Relaxed structures from a DFT study of Ir on Mo's site in MoTe2 (P63/mmc)

They can include metastable forms and reference structures, such as a clean host or a free molecule. Learned potentials proposed many of the starting structures, and made any amorphous part.

A periodic cell (IrMo17Te36, charge -1), relaxed in r2SCAN+rVV10 with forces of up to 0.12 eV/Å left:
54
Lattice="10.6266 0 0 5.3133 9.2029 0 0 0 14.1809" pbc="T T T"
Te 12.372 7.199 1.589
Te 1.892 0.943 1.653
Te 5.342 0.995 1.735
Te 7.032 4.14 1.695
Te 8.882 7.168 1.734
Te 3.487 4.089 1.809
Te 5.306 7.178 1.779
Te 8.913 1.079 1.933
Te 10.625 4.008 1.948
Ir 10.95 1.836 3.542
Mo 3.535 1.949 3.541
Mo 6.954 2.174 3.542
Mo 5.316 5.112 3.543
Mo 8.701 5.176 3.544
Mo 12.409 5.365 3.542
Mo 14.031 8.049 3.544
Mo 10.703 8.13 3.541
Mo 7.134 8.213 3.542
Te 10.629 4.008 5.136
Te 8.915 1.083 5.151
Te 5.341 0.995 5.348
Te 3.486 4.09 5.277
Te 5.305 7.179 5.311
Te 8.883 7.17 5.348
Te 1.894 0.942 5.432
Te 7.034 4.139 5.392
Te 12.376 7.202 5.495
Te 3.538 2.05 8.84
Te 10.622 2.049 8.832
Te 7.077 2.051 8.839
Te 5.299 5.117 8.83
Te 8.845 5.112 8.838
Te 12.386 5.113 8.833
Te 7.075 8.177 8.839
Te 10.619 8.186 8.839
Te 14.165 8.188 8.835
Mo 1.769 1.027 10.63
Mo 5.316 1.032 10.634
Mo 8.859 1.037 10.63
Mo 3.537 4.103 10.632
Mo 7.074 4.101 10.633
Mo 10.624 4.094 10.631
Mo 5.31 7.162 10.632
Mo 8.855 7.162 10.632
Mo 12.397 7.163 10.629
Te 10.623 2.047 12.427
Te 3.538 2.051 12.425
Te 7.083 2.051 12.428
Te 5.299 5.118 12.433
Te 8.847 5.111 12.427
Te 12.386 5.115 12.428
Te 7.077 8.18 12.425
Te 10.622 8.182 12.424
Te 14.163 8.19 12.424

A periodic cell (IrMo17Te36, charge -1, atomic moments summing to 1.8 μB), relaxed in r2SCAN+rVV10 with forces of up to 0.14 eV/Å left:
54
Lattice="10.6266 0 0 5.3133 9.2029 0 0 0 14.1809" pbc="T T T"
Te 8.894 7.231 1.605
Te 5.284 1.007 1.671
Te 5.328 7.122 1.73
Te 12.38 7.18 1.718
Te 1.773 0.945 1.823
Te 3.539 4.086 1.773
Te 7.146 4.081 1.814
Te 10.579 4.171 1.793
Te 8.989 1.077 1.937
Mo 3.588 2.003 3.544
Mo 6.93 1.958 3.543
Ir 10.858 2.22 3.545
Mo 5.321 5.126 3.546
Mo 12.387 5.171 3.545
Mo 8.854 5.401 3.545
Mo 7.163 7.985 3.544
Mo 14.157 8.047 3.544
Mo 10.587 8.21 3.544
Te 8.989 1.076 5.151
Te 1.774 0.946 5.268
Te 3.537 4.085 5.317
Te 7.149 4.078 5.274
Te 10.579 4.172 5.297
Te 5.286 1.008 5.415
Te 5.329 7.122 5.36
Te 12.381 7.181 5.372
Te 8.894 7.234 5.484
Te 3.545 2.05 8.838
Te 7.097 2.049 8.837
Te 10.635 2.051 8.835
Te 5.32 5.11 8.838
Te 8.861 5.116 8.841
Te 12.406 5.116 8.835
Te 7.087 8.185 8.845
Te 10.638 8.188 8.849
Te 14.179 8.187 8.836
Mo 1.78 1.033 10.636
Mo 5.326 1.038 10.635
Mo 8.872 1.031 10.635
Mo 3.551 4.096 10.635
Mo 7.095 4.096 10.637
Mo 10.639 4.098 10.634
Mo 5.321 7.16 10.634
Mo 8.865 7.164 10.635
Mo 12.417 7.163 10.634
Te 3.547 2.049 12.434
Te 7.098 2.047 12.434
Te 10.635 2.051 12.433
Te 5.319 5.111 12.434
Te 8.863 5.115 12.43
Te 12.405 5.116 12.434
Te 7.087 8.184 12.425
Te 10.64 8.186 12.421
Te 14.179 8.186 12.433

A periodic cell (IrMo17Te36, charge +1), relaxed in r2SCAN+rVV10:
54
Lattice="10.6266 0 0 5.3133 9.2029 0 0 0 14.1809" pbc="T T T"
Te 5.312 1.041 1.712
Te 10.636 4.202 1.68
Te 5.314 7.088 1.689
Te 8.875 7.176 1.717
Te 12.379 7.185 1.731
Te 3.535 4.083 1.761
Te 7.111 4.092 1.76
Te 1.659 1.012 1.893
Te 8.966 1.015 1.886
Mo 3.578 2.043 3.542
Mo 7.046 2.051 3.543
Ir 10.624 2.382 3.543
Mo 5.315 5.118 3.543
Mo 8.927 5.141 3.543
Mo 12.344 5.124 3.543
Mo 7.049 7.996 3.541
Mo 14.209 8.011 3.541
Mo 10.613 8.234 3.542
Te 1.66 1.011 5.192
Te 8.967 1.015 5.199
Te 3.535 4.081 5.325
Te 7.112 4.091 5.325
Te 5.312 1.041 5.372
Te 10.636 4.202 5.406
Te 5.314 7.089 5.394
Te 8.873 7.176 5.367
Te 12.382 7.186 5.353
Te 3.536 2.035 8.834
Te 7.087 2.034 8.834
Te 10.625 2.039 8.838
Te 5.312 5.099 8.842
Te 8.852 5.108 8.843
Te 12.4 5.109 8.841
Te 7.082 8.177 8.838
Te 10.626 8.178 8.844
Te 14.171 8.176 8.839
Mo 1.772 1.021 10.633
Mo 5.316 1.026 10.631
Mo 8.859 1.022 10.632
Mo 3.544 4.08 10.632
Mo 7.088 4.079 10.631
Mo 10.63 4.087 10.63
Mo 5.317 7.152 10.632
Mo 8.856 7.159 10.632
Mo 12.404 7.158 10.632
Te 3.538 2.036 12.429
Te 7.087 2.035 12.43
Te 10.625 2.04 12.425
Te 5.312 5.099 12.421
Te 8.853 5.107 12.419
Te 12.399 5.108 12.421
Te 7.082 8.176 12.426
Te 10.627 8.178 12.42
Te 14.171 8.175 12.425

A periodic cell (IrMo17Te36, charge +1, atomic moments summing to 1.8 μB), relaxed in r2SCAN+rVV10:
54
Lattice="10.6266 0 0 5.3133 9.2029 0 0 0 14.1809" pbc="T T T"
Te 5.321 1.017 1.721
Te 7.065 4.11 1.719
Te 5.319 7.134 1.719
Te 8.882 7.176 1.697
Te 12.391 7.168 1.711
Te 1.784 0.968 1.784
Te 3.529 4.089 1.757
Te 10.584 4.131 1.79
Te 8.944 1.071 1.889
Mo 3.559 2.022 3.541
Mo 7.003 2.102 3.542
Ir 10.798 2.14 3.542
Mo 5.311 5.111 3.542
Mo 8.766 5.191 3.543
Mo 12.385 5.151 3.542
Mo 7.106 8.069 3.541
Mo 14.169 8.074 3.541
Mo 10.635 8.181 3.542
Te 8.944 1.07 5.194
Te 1.784 0.967 5.299
Te 3.529 4.088 5.326
Te 10.585 4.13 5.293
Te 5.32 1.017 5.362
Te 7.065 4.108 5.365
Te 5.319 7.133 5.364
Te 8.881 7.177 5.386
Te 12.392 7.169 5.372
Te 3.536 2.041 8.838
Te 7.082 2.042 8.84
Te 10.623 2.043 8.84
Te 5.305 5.108 8.843
Te 8.85 5.11 8.841
Te 12.392 5.109 8.838
Te 7.079 8.179 8.842
Te 10.625 8.18 8.845
Te 14.166 8.18 8.839
Mo 1.772 1.026 10.633
Mo 5.316 1.029 10.633
Mo 8.859 1.026 10.632
Mo 3.538 4.09 10.632
Mo 7.085 4.091 10.633
Mo 10.627 4.092 10.631
Mo 5.312 7.161 10.632
Mo 8.856 7.16 10.633
Mo 12.402 7.159 10.632
Te 3.537 2.042 12.427
Te 7.083 2.042 12.426
Te 10.623 2.043 12.424
Te 5.305 5.108 12.422
Te 8.851 5.109 12.423
Te 12.391 5.109 12.425
Te 7.079 8.177 12.423
Te 10.625 8.179 12.421
Te 14.165 8.18 12.425

A periodic cell (IrMo17Te36, charge +3), relaxed in r2SCAN+rVV10 with forces of up to 0.13 eV/Å left:
54
Lattice="10.6266 0 0 5.3133 9.2029 0 0 0 14.1809" pbc="T T T"
Te 5.318 1.025 1.75
Te 3.552 4.096 1.742
Te 7.078 4.112 1.724
Te 5.326 7.141 1.723
Te 8.881 7.176 1.687
Te 12.4 7.166 1.736
Te 1.763 0.986 1.811
Te 8.88 1.035 1.801
Te 10.598 4.118 1.8
Ir 10.646 2.075 3.53
Mo 5.32 5.114 3.546
Mo 10.618 8.172 3.55
Mo 3.551 2.059 3.557
Mo 7.062 2.088 3.557
Mo 12.421 5.13 3.552
Mo 8.783 5.192 3.554
Mo 7.112 8.071 3.556
Mo 14.187 8.123 3.556
Te 1.743 0.994 5.286
Te 8.897 1.038 5.294
Te 10.6 4.107 5.285
Te 5.32 1.029 5.351
Te 3.553 4.101 5.36
Te 7.078 4.112 5.379
Te 5.325 7.135 5.38
Te 8.882 7.173 5.416
Te 12.398 7.165 5.365
Te 3.538 2.035 8.836
Te 7.083 2.037 8.835
Te 10.627 2.04 8.838
Te 5.31 5.113 8.842
Te 8.855 5.11 8.833
Te 12.395 5.111 8.832
Te 7.084 8.187 8.837
Te 10.623 8.183 8.839
Te 14.167 8.181 8.832
Mo 1.775 1.027 10.632
Mo 5.319 1.028 10.626
Mo 8.858 1.024 10.626
Mo 3.542 4.09 10.62
Mo 7.093 4.091 10.618
Mo 10.633 4.095 10.618
Mo 5.318 7.17 10.622
Mo 8.858 7.162 10.62
Mo 12.402 7.164 10.618
Te 3.541 2.044 12.42
Te 7.083 2.046 12.417
Te 10.623 2.047 12.415
Te 5.312 5.109 12.405
Te 8.857 5.109 12.412
Te 12.393 5.112 12.412
Te 7.083 8.178 12.416
Te 10.625 8.177 12.413
Te 14.163 8.179 12.414

A periodic cell (IrMo17Te36, charge -3), relaxed in r2SCAN+rVV10:
54
Lattice="10.6266 0 0 5.3133 9.2029 0 0 0 14.1809" pbc="T T T"
Te 5.295 1.008 1.589
Te 8.852 7.224 1.597
Te 3.522 4.078 1.734
Te 10.579 4.178 1.746
Te 5.294 7.091 1.68
Te 12.337 7.198 1.809
Te 1.791 0.963 1.899
Te 8.986 1.082 1.941
Te 7.154 4.06 1.882
Mo 6.875 1.849 3.541
Mo 3.729 2.031 3.544
Ir 10.822 2.278 3.541
Mo 5.245 5.136 3.542
Mo 12.379 5.087 3.545
Mo 8.92 5.419 3.545
Mo 7.1 7.911 3.538
Mo 14.247 8.055 3.542
Mo 10.436 8.301 3.542
Te 8.989 1.08 5.138
Te 1.79 0.961 5.183
Te 7.157 4.057 5.198
Te 10.577 4.176 5.343
Te 12.338 7.201 5.277
Te 3.524 4.082 5.353
Te 5.299 7.091 5.404
Te 5.295 1.008 5.496
Te 8.852 7.23 5.487
Te 3.53 2.041 8.827
Te 7.096 2.045 8.848
Te 10.627 2.049 8.834
Te 5.298 5.102 8.829
Te 8.85 5.11 8.824
Te 12.398 5.106 8.825
Te 7.07 8.176 8.844
Te 10.625 8.179 8.849
Te 14.156 8.167 8.811
Mo 1.773 1.029 10.632
Mo 5.307 1.041 10.633
Mo 8.879 0.991 10.629
Mo 3.534 4.079 10.634
Mo 7.086 4.114 10.634
Mo 10.626 4.106 10.633
Mo 5.281 7.149 10.63
Mo 8.846 7.136 10.632
Mo 12.416 7.146 10.632
Te 3.534 2.04 12.44
Te 7.098 2.044 12.417
Te 10.628 2.047 12.427
Te 5.302 5.104 12.437
Te 8.851 5.111 12.439
Te 12.397 5.109 12.439
Te 7.072 8.176 12.419
Te 10.627 8.179 12.415
Te 14.16 8.171 12.45

A periodic cell (IrMo17Te36, charge -2, atomic moments summing to 0.9 μB), relaxed in r2SCAN+rVV10:
54
Lattice="10.6266 0 0 5.3133 9.2029 0 0 0 14.1809" pbc="T T T"
Te 5.288 1.005 1.594
Te 8.853 7.231 1.608
Te 3.527 4.075 1.741
Te 10.585 4.184 1.737
Te 5.301 7.097 1.698
Te 12.343 7.193 1.799
Te 1.778 0.973 1.896
Te 8.989 1.082 1.942
Te 7.145 4.046 1.871
Mo 6.881 1.849 3.538
Mo 3.714 2.022 3.544
Ir 10.815 2.289 3.543
Mo 5.252 5.127 3.542
Mo 12.381 5.09 3.544
Mo 8.912 5.401 3.542
Mo 7.106 7.936 3.542
Mo 14.233 8.061 3.542
Mo 10.463 8.291 3.543
Te 8.985 1.081 5.139
Te 1.776 0.972 5.195
Te 7.148 4.045 5.208
Te 3.529 4.076 5.345
Te 10.583 4.185 5.349
Te 12.344 7.196 5.287
Te 5.301 7.095 5.388
Te 5.291 1.006 5.489
Te 8.853 7.233 5.477
Te 3.532 2.04 8.831
Te 7.089 2.041 8.836
Te 10.626 2.042 8.832
Te 5.308 5.1 8.831
Te 8.848 5.107 8.833
Te 12.396 5.109 8.835
Te 7.071 8.176 8.84
Te 10.624 8.179 8.844
Te 14.166 8.178 8.823
Mo 1.77 1.025 10.632
Mo 5.309 1.03 10.632
Mo 8.865 1.014 10.631
Mo 3.542 4.082 10.633
Mo 7.085 4.093 10.633
Mo 10.623 4.093 10.632
Mo 5.299 7.149 10.631
Mo 8.851 7.151 10.632
Mo 12.407 7.16 10.63
Te 3.534 2.039 12.434
Te 7.09 2.041 12.429
Te 10.625 2.042 12.432
Te 5.308 5.102 12.435
Te 8.848 5.107 12.43
Te 12.395 5.111 12.427
Te 7.072 8.175 12.421
Te 10.628 8.176 12.418
Te 14.164 8.177 12.437

A periodic cell (IrMo17Te36, atomic moments summing to 0.9 μB), relaxed in r2SCAN+rVV10:
54
Lattice="10.6266 0 0 5.3133 9.2029 0 0 0 14.1809" pbc="T T T"
Te 5.316 1.016 1.661
Te 10.629 4.228 1.662
Te 5.318 7.088 1.687
Te 8.876 7.175 1.724
Te 12.38 7.186 1.739
Te 3.532 4.072 1.774
Te 7.108 4.085 1.774
Te 1.672 1.03 1.922
Te 8.96 1.033 1.916
Mo 3.652 2.003 3.542
Mo 6.976 2.018 3.542
Ir 10.628 2.408 3.542
Mo 5.311 5.117 3.542
Mo 8.916 5.148 3.542
Mo 12.346 5.13 3.542
Mo 7.052 7.995 3.54
Mo 14.213 8.006 3.541
Mo 10.608 8.249 3.542
Te 1.672 1.028 5.163
Te 8.959 1.032 5.168
Te 3.532 4.072 5.31
Te 7.108 4.085 5.309
Te 12.382 7.187 5.345
Te 5.315 1.016 5.423
Te 10.629 4.228 5.422
Te 5.318 7.088 5.395
Te 8.874 7.177 5.36
Te 3.536 2.035 8.837
Te 7.087 2.034 8.836
Te 10.625 2.04 8.838
Te 5.312 5.097 8.838
Te 8.851 5.107 8.841
Te 12.399 5.107 8.84
Te 7.08 8.176 8.839
Te 10.626 8.178 8.842
Te 14.171 8.175 8.839
Mo 1.771 1.022 10.633
Mo 5.317 1.025 10.633
Mo 8.863 1.022 10.633
Mo 3.546 4.083 10.632
Mo 7.088 4.082 10.632
Mo 10.631 4.089 10.632
Mo 5.318 7.15 10.632
Mo 8.858 7.159 10.632
Mo 12.404 7.158 10.631
Te 3.536 2.035 12.428
Te 7.087 2.036 12.429
Te 10.625 2.04 12.427
Te 5.312 5.097 12.426
Te 8.85 5.106 12.422
Te 12.399 5.107 12.423
Te 7.08 8.174 12.425
Te 10.627 8.175 12.423
Te 14.17 8.172 12.424

A periodic cell (IrMo17Te36, atomic moments summing to 2.8 μB), relaxed in r2SCAN+rVV10:
54
Lattice="10.6266 0 0 5.3133 9.2029 0 0 0 14.1809" pbc="T T T"
Te 5.314 1.007 1.713
Te 7.084 4.11 1.738
Te 10.606 4.153 1.746
Te 8.916 7.144 1.659
Te 12.354 7.142 1.675
Te 1.741 0.993 1.846
Te 3.542 4.094 1.758
Te 5.321 7.194 1.794
Te 8.919 1.051 1.886
Mo 3.594 2.033 3.541
Mo 6.992 2.074 3.542
Ir 10.704 2.229 3.542
Mo 5.322 5.104 3.543
Mo 12.385 5.148 3.542
Mo 8.825 5.177 3.543
Mo 7.262 8.055 3.542
Mo 14.017 8.069 3.542
Mo 10.626 8.158 3.542
Te 1.742 0.993 5.239
Te 8.92 1.05 5.197
Te 3.542 4.093 5.327
Te 7.084 4.107 5.346
Te 10.607 4.152 5.336
Te 5.322 7.192 5.292
Te 5.311 1.007 5.37
Te 8.916 7.143 5.425
Te 12.354 7.141 5.41
Te 3.537 2.04 8.834
Te 7.084 2.04 8.835
Te 10.624 2.04 8.836
Te 5.309 5.11 8.837
Te 8.851 5.107 8.842
Te 12.396 5.108 8.839
Te 7.081 8.178 8.837
Te 10.626 8.18 8.847
Te 14.168 8.18 8.836
Mo 1.772 1.023 10.632
Mo 5.314 1.029 10.633
Mo 8.858 1.024 10.632
Mo 3.544 4.087 10.632
Mo 7.083 4.087 10.632
Mo 10.629 4.086 10.631
Mo 5.314 7.159 10.631
Mo 8.854 7.158 10.632
Mo 12.404 7.157 10.632
Te 3.538 2.04 12.43
Te 7.085 2.041 12.429
Te 10.625 2.04 12.427
Te 5.309 5.11 12.426
Te 8.852 5.106 12.421
Te 12.396 5.106 12.424
Te 7.081 8.178 12.427
Te 10.626 8.178 12.419
Te 14.168 8.179 12.427

A periodic cell (IrMo17Te36, charge +2, atomic moments summing to 0.9 μB), relaxed in r2SCAN+rVV10 with forces of up to 0.11 eV/Å left:
54
Lattice="10.6266 0 0 5.3133 9.2029 0 0 0 14.1809" pbc="T T T"
Te 5.316 1.045 1.722
Te 3.549 4.102 1.746
Te 7.099 4.11 1.731
Te 10.626 4.188 1.696
Te 5.318 7.122 1.687
Te 8.882 7.172 1.703
Te 12.379 7.177 1.722
Te 1.687 1.014 1.866
Te 8.934 1.021 1.857
Mo 3.567 2.064 3.539
Mo 7.055 2.082 3.539
Ir 10.619 2.306 3.542
Mo 5.325 5.131 3.54
Mo 8.879 5.14 3.539
Mo 12.369 5.127 3.539
Mo 7.078 8.025 3.536
Mo 14.191 8.041 3.536
Mo 10.618 8.215 3.54
Te 1.688 1.011 5.212
Te 8.934 1.019 5.219
Te 3.549 4.102 5.332
Te 7.099 4.109 5.347
Te 5.316 1.047 5.356
Te 10.627 4.19 5.384
Te 5.319 7.122 5.388
Te 8.88 7.172 5.375
Te 12.382 7.179 5.356
Te 3.539 2.043 8.842
Te 7.085 2.042 8.841
Te 10.626 2.045 8.845
Te 5.312 5.111 8.848
Te 8.854 5.114 8.846
Te 12.398 5.114 8.844
Te 7.083 8.184 8.844
Te 10.625 8.185 8.848
Te 14.169 8.182 8.845
Mo 1.776 1.03 10.638
Mo 5.318 1.033 10.636
Mo 8.859 1.031 10.636
Mo 3.544 4.093 10.635
Mo 7.092 4.09 10.634
Mo 10.631 4.097 10.633
Mo 5.319 7.165 10.637
Mo 8.858 7.167 10.637
Mo 12.404 7.165 10.636
Te 3.539 2.046 12.43
Te 7.085 2.045 12.431
Te 10.625 2.049 12.426
Te 5.313 5.11 12.421
Te 8.854 5.113 12.424
Te 12.396 5.114 12.426
Te 7.083 8.184 12.428
Te 10.626 8.185 12.423
Te 14.167 8.184 12.426

A periodic cell (IrMo17Te36, charge +2, atomic moments summing to 0.9 μB), relaxed in r2SCAN+rVV10 with forces of up to 0.15 eV/Å left:
54
Lattice="10.6266 0 0 5.3133 9.2029 0 0 0 14.1809" pbc="T T T"
Te 10.663 4.147 1.745
Te 5.354 7.107 1.728
Te 8.919 7.159 1.709
Te 12.423 7.156 1.734
Te 5.355 1.017 1.751
Te 3.584 4.076 1.761
Te 7.144 4.083 1.752
Te 1.741 0.989 1.859
Te 8.966 1.005 1.854
Mo 3.596 2.037 3.561
Mo 7.107 2.056 3.559
Ir 10.673 2.232 3.558
Mo 5.366 5.095 3.562
Mo 8.908 5.146 3.561
Mo 12.427 5.121 3.561
Mo 7.141 8.025 3.562
Mo 14.211 8.046 3.565
Mo 10.66 8.178 3.56
Te 1.741 0.996 5.262
Te 8.972 1.01 5.268
Te 5.358 1.02 5.37
Te 3.585 4.075 5.36
Te 7.145 4.082 5.371
Te 10.667 4.147 5.374
Te 5.357 7.106 5.398
Te 8.921 7.152 5.411
Te 12.425 7.16 5.386
Te 3.536 2.041 8.834
Te 7.087 2.041 8.836
Te 10.625 2.045 8.841
Te 5.312 5.109 8.845
Te 8.855 5.112 8.842
Te 12.396 5.112 8.84
Te 7.083 8.183 8.84
Te 10.627 8.183 8.846
Te 14.169 8.182 8.84
Mo 1.772 1.027 10.634
Mo 5.314 1.031 10.632
Mo 8.858 1.026 10.635
Mo 3.541 4.087 10.632
Mo 7.089 4.087 10.632
Mo 10.629 4.092 10.633
Mo 5.315 7.163 10.634
Mo 8.855 7.162 10.633
Mo 12.403 7.16 10.634
Te 3.537 2.042 12.43
Te 7.085 2.042 12.429
Te 10.625 2.046 12.427
Te 5.311 5.109 12.42
Te 8.854 5.112 12.422
Te 12.396 5.111 12.426
Te 7.083 8.182 12.427
Te 10.627 8.183 12.419
Te 14.168 8.181 12.429

A periodic cell (IrMo17Te36, charge +1), relaxed in r2SCAN+rVV10:
54
Lattice="10.6266 0 0 5.3133 9.2029 0 0 0 14.1809" pbc="T T T"
Te 8.9 7.188 1.648
Te 5.321 1.02 1.719
Te 7.088 4.106 1.716
Te 5.328 7.136 1.704
Te 12.387 7.17 1.717
Te 1.786 0.947 1.832
Te 3.552 4.1 1.775
Te 10.579 4.171 1.8
Te 8.964 1.069 1.913
Mo 3.588 2.026 3.545
Mo 7.003 2.107 3.546
Ir 10.798 2.192 3.542
Mo 5.359 5.138 3.545
Mo 12.393 5.165 3.545
Mo 8.745 5.262 3.544
Mo 7.144 7.978 3.544
Mo 14.186 8.047 3.544
Mo 10.615 8.184 3.544
Te 8.964 1.067 5.176
Te 1.785 0.946 5.259
Te 3.552 4.099 5.315
Te 10.579 4.173 5.289
Te 5.32 1.019 5.37
Te 7.089 4.106 5.375
Te 5.328 7.134 5.383
Te 8.899 7.189 5.441
Te 12.389 7.171 5.372
Te 3.548 2.048 8.841
Te 7.095 2.05 8.842
Te 10.638 2.049 8.841
Te 5.317 5.113 8.846
Te 8.861 5.116 8.844
Te 12.406 5.115 8.84
Te 7.091 8.185 8.845
Te 10.639 8.19 8.849
Te 14.179 8.186 8.842
Mo 1.784 1.032 10.637
Mo 5.327 1.039 10.635
Mo 8.873 1.034 10.635
Mo 3.551 4.096 10.635
Mo 7.097 4.098 10.636
Mo 10.64 4.098 10.633
Mo 5.326 7.165 10.634
Mo 8.869 7.167 10.635
Mo 12.417 7.164 10.635
Te 3.549 2.049 12.431
Te 7.096 2.049 12.428
Te 10.636 2.051 12.428
Te 5.317 5.114 12.425
Te 8.863 5.115 12.424
Te 12.404 5.114 12.429
Te 7.091 8.183 12.426
Te 10.64 8.187 12.421
Te 14.179 8.185 12.427

A periodic cell (IrMo17Te36, charge -1, atomic moments summing to 1.8 μB), relaxed in r2SCAN+rVV10 with forces of up to 0.18 eV/Å left:
54
Lattice="10.6266 0 0 5.3133 9.2029 0 0 0 14.1809" pbc="T T T"
Te 12.347 7.244 1.64
Te 5.321 1.024 1.676
Te 7.073 4.098 1.784
Te 10.646 4.174 1.788
Te 5.296 7.129 1.762
Te 8.886 7.183 1.769
Te 8.846 0.967 1.874
Te 3.459 4.081 1.864
Te 1.626 1.071 1.957
Mo 3.687 1.926 3.571
Mo 6.992 2.033 3.571
Ir 10.413 2.25 3.573
Mo 5.309 5.132 3.573
Mo 8.867 5.144 3.569
Mo 12.328 5.398 3.571
Mo 14.075 7.999 3.574
Mo 7.089 8.056 3.574
Mo 10.674 8.257 3.572
Te 1.625 1.072 5.19
Te 8.846 0.968 5.275
Te 3.458 4.08 5.279
Te 7.076 4.098 5.353
Te 10.646 4.181 5.35
Te 5.296 7.127 5.387
Te 8.887 7.183 5.375
Te 5.32 1.025 5.467
Te 12.348 7.244 5.503
Te 3.53 2.052 8.861
Te 7.083 2.053 8.863
Te 10.621 2.055 8.863
Te 5.306 5.112 8.862
Te 8.849 5.119 8.865
Te 12.395 5.12 8.865
Te 7.078 8.191 8.859
Te 10.618 8.189 8.873
Te 14.17 8.191 8.866
Mo 1.764 1.033 10.661
Mo 5.309 1.041 10.661
Mo 8.855 1.039 10.661
Mo 3.538 4.099 10.661
Mo 7.08 4.097 10.661
Mo 10.624 4.102 10.661
Mo 5.316 7.164 10.659
Mo 8.845 7.17 10.66
Mo 12.399 7.168 10.66
Te 10.618 8.189 12.446
Te 3.528 2.054 12.461
Te 7.083 2.051 12.461
Te 10.62 2.053 12.46
Te 5.306 5.115 12.46
Te 8.847 5.121 12.457
Te 12.394 5.12 12.457
Te 7.076 8.191 12.461
Te 14.17 8.189 12.452

A periodic cell (IrMo17Te36, charge -1, atomic moments summing to 1.9 μB), relaxed in r2SCAN+rVV10 with forces of up to 0.14 eV/Å left:
54
Lattice="10.6266 0 0 5.3133 9.2029 0 0 0 14.1809" pbc="T T T"
Te 5.292 1.015 1.615
Te 8.854 7.252 1.69
Te 12.346 7.253 1.668
Te 8.751 1.067 1.811
Te 3.469 4.119 1.816
Te 7.057 4.139 1.774
Te 5.284 7.206 1.755
Te 1.765 1.098 1.861
Te 10.588 4.091 1.904
Ir 10.514 1.946 3.546
Mo 3.728 1.983 3.548
Mo 6.873 2.036 3.549
Mo 5.28 5.169 3.547
Mo 8.778 5.326 3.549
Mo 12.37 5.37 3.55
Mo 7.111 8.159 3.549
Mo 14.083 8.168 3.548
Mo 10.618 8.263 3.55
Te 1.764 1.098 5.236
Te 10.588 4.089 5.191
Te 8.752 1.067 5.287
Te 3.47 4.12 5.281
Te 7.057 4.139 5.322
Te 5.285 7.203 5.342
Te 8.854 7.252 5.409
Te 12.347 7.255 5.431
Te 5.288 1.016 5.484
Te 3.535 2.05 8.856
Te 10.623 2.049 8.854
Te 7.083 2.051 8.86
Te 5.308 5.113 8.854
Te 8.853 5.112 8.852
Te 12.391 5.112 8.855
Te 7.077 8.183 8.855
Te 10.621 8.184 8.866
Te 14.167 8.184 8.855
Mo 1.769 1.029 10.652
Mo 5.309 1.035 10.653
Mo 8.859 1.028 10.652
Mo 3.541 4.097 10.653
Mo 7.084 4.102 10.653
Mo 10.623 4.096 10.654
Mo 5.312 7.162 10.652
Mo 8.849 7.159 10.652
Mo 12.401 7.16 10.651
Te 3.534 2.05 12.45
Te 7.084 2.05 12.446
Te 7.077 8.184 12.449
Te 10.622 8.181 12.437
Te 14.167 8.183 12.447
Te 10.623 2.047 12.451
Te 5.308 5.115 12.453
Te 8.852 5.114 12.454
Te 12.391 5.113 12.452

A periodic cell (IrMo17Te36, charge -2, atomic moments summing to 0.9 μB), relaxed in r2SCAN+rVV10 with forces of up to 0.12 eV/Å left:
54
Lattice="10.6266 0 0 5.3133 9.2029 0 0 0 14.1809" pbc="T T T"
Te 5.367 0.969 1.572
Te 10.66 4.194 1.682
Te 5.374 7.073 1.692
Te 8.921 7.181 1.726
Te 12.425 7.192 1.699
Te 3.531 4.034 1.822
Te 7.149 4.055 1.772
Te 1.733 1.048 1.921
Te 8.95 1.012 1.922
Mo 3.796 1.886 3.537
Mo 6.914 1.959 3.538
Ir 10.629 2.356 3.538
Mo 5.367 5.104 3.538
Mo 8.947 5.161 3.537
Mo 12.342 5.212 3.539
Mo 7.102 8.015 3.535
Mo 14.242 7.969 3.537
Mo 10.689 8.266 3.536
Te 1.734 1.046 5.152
Te 8.949 1.013 5.154
Te 3.532 4.034 5.254
Te 7.152 4.055 5.299
Te 8.922 7.184 5.347
Te 10.661 4.19 5.396
Te 5.377 7.072 5.385
Te 12.427 7.199 5.375
Te 5.367 0.968 5.502
Te 3.532 2.037 8.834
Te 7.091 2.041 8.835
Te 10.626 2.044 8.831
Te 5.311 5.099 8.828
Te 8.847 5.109 8.831
Te 12.397 5.104 8.831
Te 7.08 8.173 8.829
Te 10.623 8.174 8.845
Te 14.171 8.176 8.834
Mo 1.769 1.015 10.63
Mo 5.32 1.029 10.632
Mo 8.863 1.021 10.629
Mo 3.543 4.091 10.63
Mo 7.086 4.09 10.632
Mo 10.623 4.098 10.63
Mo 5.315 7.142 10.631
Mo 8.85 7.146 10.632
Mo 12.404 7.141 10.629
Te 3.532 2.038 12.427
Te 7.094 2.041 12.429
Te 10.626 2.042 12.428
Te 5.311 5.1 12.435
Te 8.848 5.109 12.431
Te 12.397 5.104 12.429
Te 7.081 8.174 12.432
Te 10.628 8.171 12.415
Te 14.17 8.175 12.424
